DFT results

## Mg2PCl (space group P3m1), (11-20) surface, 5.9 Å film
HSE06@PBE results
computed minimum direct energy gap: 1.888 eV

## ordered Cd0.5Zn0.5Te (space group I-42d)
PBE+D3(BJ) results
computed minimum direct energy gap: 1.027 eV

## ordered Cd0.5Hg0.5Se0.5Te0.5 (space group R3m), (11-20)-oriented surface, film 4.5 angstroms in thickness
HSE06 results
computed minimum direct energy gap: 2.245 eV

## InAl2Sb3 (space group P3m1), (11-20)-oriented surface, film 9.0 angstroms in thickness
LDA results
computed minimum direct energy gap: 1.186 eV

## magnesium telluride, thin (001)-oriented layer, around 12 angstroms thick, outermost tellurium swapped out for sulfur
HSE06@PBE results
computed minimum direct energy gap: 1.862 eV

## Si2CN4 (space group Aea2), (100)-oriented surface, film 13.8 angstroms in thickness
PBEsol results
computed minimum direct energy gap: 3.738 eV

## open-framework silicon (Si24), (001)-oriented surface, 12.7-Å-thick slab passivated with hydrogen
HSE06 results
computed minimum direct energy gap: 1.173 eV
expt.: bulk Si (Cmcm): smallest direct gap = 1.51 eV (single crystal, optical absorption)

## zinc silicon nitride (space group R-3m), (11-20)-oriented surface, film 8.5 angstroms in thickness
PBE+D3(BJ) results
computed minimum direct energy gap: 1.272 eV

## lanthanum yttrium oxide (space group P3m1)
PBEsol results
computed minimum direct energy gap: 4.353 eV

## ordered Sn0.5Ge0.5O2 (space group P21/c)
PBE results
computed minimum direct energy gap: 0.738 eV

## GaAl2P3 (space group I-4m2), (100)-oriented surface, film 7.7 angstroms in thickness
r2SCAN results
computed minimum direct energy gap: 2.044 eV

## ordered Zr0.5Ti0.5S2 (space group P21/m), (010)-oriented surface, film 7.3 angstroms in thickness
r2SCAN results
computed minimum direct energy gap: 1.276 eV

## hexagonal cadmium sulfide, (10-10)-oriented surface, film 3.6 angstroms in thickness
PBE+D3(BJ) results
computed minimum direct energy gap: 2.050 eV
expt.: bulk CdS (P63mc): band gap = 2.4 eV (295 K)

## Pb6S5Se (space group C2/m), (100)-oriented surface, film 19.2 angstroms in thickness
HSE06 results
computed minimum direct energy gap: 0.847 eV

## ordered In0.5Ga0.5Se (space group P-3m1), 2D sheet, 1 monolayer
HSE06 results
computed minimum direct energy gap: 2.572 eV

## monoclinic gallium oxide
PBEsol results
computed minimum direct energy gap: 2.294 eV
expt.: smallest direct gap = 4.9 eV (β, ARPES)

## GaN, (110) film, about 8 Å thick
LAK results
computed minimum direct energy gap: 1.994 eV

## SnHgSeTe (space group R3m), 2D sheet, 1 monolayer
PBEsol+D3 results
computed minimum direct energy gap: 0.306 eV

## β-gallium(II) sulfide (space group P63/mmc), 2D sheet, 1 monolayer
LDA results
computed minimum direct energy gap: 2.563 eV
expt.: bulk GaS (hexagonal, P63/mmc): smallest direct gap = 3.05 eV

## ordered MgS0.8Se0.2 (space group R3m), (11-20)-oriented surface, film 6.0 angstroms in thickness
PBE+D3 results
computed minimum direct energy gap: 3.059 eV

## 24H-CdI2 (space group P3m1)
PBE0@PBE results
computed minimum direct energy gap: 4.046 eV
expt.: CdI2 (P63mc): smallest direct gap = 3.8 eV (at an unstated temperature, by optical reflectivity, on a single crystal)

## aluminum tantalate (space group C2/m), (001)-oriented surface, film 12.3 angstroms in thickness
HSE06@PBE results
computed minimum direct energy gap: 5.961 eV

## In2GaP2As (space group Imm2), (010)-oriented surface, film 6.1 angstroms in thickness
HSE06@PBE results
computed minimum direct energy gap: 1.429 eV

## ordered GaTe0.5Se0.5 (space group R3m), 2D sheet, 1 monolayer
PBEsol+D3 results
computed minimum direct energy gap: 1.310 eV
expt.: GaTe0.5Se0.5 (alloy, monoclinic, C2/m): band gap = 1.8 eV (nanostructure, photoluminescence)

## cubic aluminum arsenide, (110)-oriented surface, film 16.2 angstroms in thickness
PBE+D3(BJ) results
computed minimum direct energy gap: 1.545 eV
expt.: bulk AlAs (F-43m): smallest direct gap = 3.0 eV (approximate)

## Ga2AlAs3 (space group P3m1), (11-20)-oriented surface, film 4.1 angstroms in thickness
HSE06@PBE results
computed minimum direct energy gap: 2.438 eV

## InGaMgO4 (space group R3m), (11-20)-oriented surface, film 6.8 angstroms in thickness
LDA results
computed minimum direct energy gap: 1.599 eV

## BAlP2 (space group R3m), (11-20)-oriented surface, film 7.0 angstroms in thickness
HSE06 results
computed minimum direct energy gap: 1.784 eV

## AgCuAs2S2 (space group Pmn21), (100)-oriented surface, film 3.9 angstroms in thickness
LDA results
computed minimum direct energy gap: 0.269 eV

## CsGaS2-mC16, (001)-oriented surface, film 11.0 angstroms in thickness
HSE06@PBE results
computed minimum direct energy gap: 3.676 eV

## ordered In0.5Ga0.5N (space group P3m1), (11-20)-oriented surface, film 10.1 angstroms in thickness
WC results
computed minimum direct energy gap: 0.839 eV
expt.: In0.5Ga0.5N (alloy, wurtzite, P63mc): band gap = 1.75 eV (film, 295 K, optical absorption)

## CuPt-ordered Ga2PAs (space group R3m), (11-20) surface, 4.0 Å film
HSE06@PBE results
computed minimum direct energy gap: 2.605 eV
expt.: GaP0.5As0.5 (alloy, F-43m): smallest direct gap = 2.04 eV (polycrystal, 1e+17 carriers per cm³, 300 K, electroreflectance)